Calculated properties

When Sn2In6Ag2AuCu5 [Fmm2, orthorhombic] (+1.2% biaxial strain in the (010) plane) is calculated with GGA-PBEsol, the cell volume per atom is 19 A^3/atom.

When CsCl-type LaSb is calculated with LAK, the cell volume per atom is 33 A^3/atom. Experiment gives LaSb (Fm-3m) a volume of 34.35 Å³/atom (diffraction).

When SiCoGe [Pnma, orthorhombic] (-1% uniaxial strain along [010]) is calculated with PET-OMat-S (machine-learned potential), the cell volume per atom is 14 A^3/atom.

We ran r²SCAN on the Mn-Pt-Al compound MnPt2Al [Cmmm, orthorhombic] (remark: not the ground state) and found that its cell volume per atom is 15 A^3/atom.

We ran optPBE-vdW on PdSe2 (palladium selenide) [P2_1/c, monoclinic] and found that its cell volume per atom is 23 A^3/atom. In experiments on PdSe2 (Pbca), the volume is 21.20 Å³/atom (diffraction).

When Ga3B3As4Sb2 [P3m1] is calculated with GGA-PBEsol (remark: doubtful: two programs disagree under PBEsol), the cell volume per atom is 20 A^3/atom.

We ran HSE on Mn6GaGe (manganese gallium germanide) [P4/mmm, tetragonal] (-2% biaxial strain in the (100) plane) (remark: doubtful) and found that its cell volume per atom is 16 A^3/atom.

When In4Ga3As4Sb3 [R3m, rhombohedral] (-2% biaxial strain in the (0001) plane) is calculated with SOGGA11, the cell volume per atom is 28 A^3/atom.

We ran PET-OMAD-S (machine-learned potential) on Mg8Ag6AlGa [I4/mmm] and found that its cell volume per atom is 18 A^3/atom.

We ran r²SCAN on In4NSb3 [R3m, rhombohedral] and found that its cell volume per atom is 30 A^3/atom.

When the Au-Cu-Sn compound Au2CuSn [Fm-3m, cubic] is calculated with LAK, the cell volume per atom is 19 A^3/atom.

We ran r2SCAN+SOC on the Sc-Cu compound ScCu5 [F-43m, cubic] and found that its cell volume per atom is 13 A^3/atom.